{"compound": "Ti6GaAs2", "space_group": "P-62m", "method": "PBEsol", "remark": "doubtful", "phonon-induced electrical resistivity parallel to the basal plane at room temperature [micro-ohm cm]": 71.22, "phonon-limited resistivity along the c axis at room temperature [micro-ohm cm]": 18.34, "EPC constant λ": 0.146, "electronic mean free path at room temperature [nm]": 8.411}
{"compound": "CaMgBiBr", "space_group": "R-3m", "method": "HISS+SOC", "calculated direct band gap [eV]": 1.669}
{"compound": "Ca3SeC3", "space_group": "P-6m2", "system": "-2.25% uniaxial strain along [0001]", "method": "PBEsol", "frequency of the lowest Γ-point optical mode (negative values denote imaginary frequencies) [cm^-1]": 79.62}
{"compound": "ordered BiPTe2I1.5Br0.5", "space_group": "Cm", "method": "LDA", "reciprocal of the direction-averaged inverse hole effective mass [m0]": 0.410}
{"compound": "beta-indium monoselenide", "system": "uniaxial strain ε = -1% along [11-20]", "experimental value": "InSe (P63/mmc): band gap = 1.34 eV (as the energy of the lowest free exciton, at 17 K, by optical absorption, on a single crystal)", "method": "LDA", "calculated direct band gap [eV]": 0.278}
{"compound": "YScSb2O8", "space_group": "I-4m2", "method": "HLE16", "relative permittivity εr (electronic contribution, averaged over directions)": 3.810, "static refractive index n(0) averaged over directions": 1.952, "ne − no": 0.172}
{"compound": "Ca2MgPAs", "space_group": "Cmc21", "method": "r²SCAN+D4", "electron band mass [m0]": 0.38}
{"compound": "AlB2", "space_group": "P6/mmm", "method": "HISS", "density of states within about 0.4 eV of the Fermi energy [states/eV per atom]": 0.102}
{"compound": "CaCu2As2", "space_group": "P-3m1", "method": "PET-OMat-S (machine-learned potential)", "remark": "without LO-TO splitting", "highest Γ-point phonon frequency [cm^-1]": 206}
{"compound": "Mg3BeN2O", "space_group": "P4/mmm", "method": "rSCAN", "ΔEf [eV/atom]": -1.6}
{"compound": "TiAs2S6", "space_group": "R3", "system": "-0.75% biaxial strain in the (0001) plane", "method": "r²SCAN+D3(BJ)", "frequency of the lowest Γ-point optical mode (negative values denote imaginary frequencies) [cm^-1]": 100.3}
{"compound": "Y2PBi", "space_group": "P4/nmm", "method": "rMS-RPBEl", "V/N [Å³/atom]": 31}
{"compound": "ordered Ga0.25Al0.75As0.25Sb0.75", "space_group": "R3m", "system": "uniaxial strain ε = +3% along [1-100]", "method": "HSE06", "calculated energy gap [eV]": 0.6}
{"compound": "WFeCoSi", "space_group": "F-43m", "system": "in the NbFeCoSi lattice", "method": "r²SCAN", "magnetic moment [Bohr magnetons per atom]": 0.7}
{"compound": "Mg2GeO4", "space_group": "Imma", "experimental value": "Mg2GeO4 (Pnma): bulk modulus = 120 GPa (Brillouin spectroscopy)", "method": "SevenNet-l3i5 (machine-learned potential)", "B0 [GPa]": 140}
{"compound": "chair graphane (CH)", "method": "HSE06", "calculated energy gap [eV]": 4.9}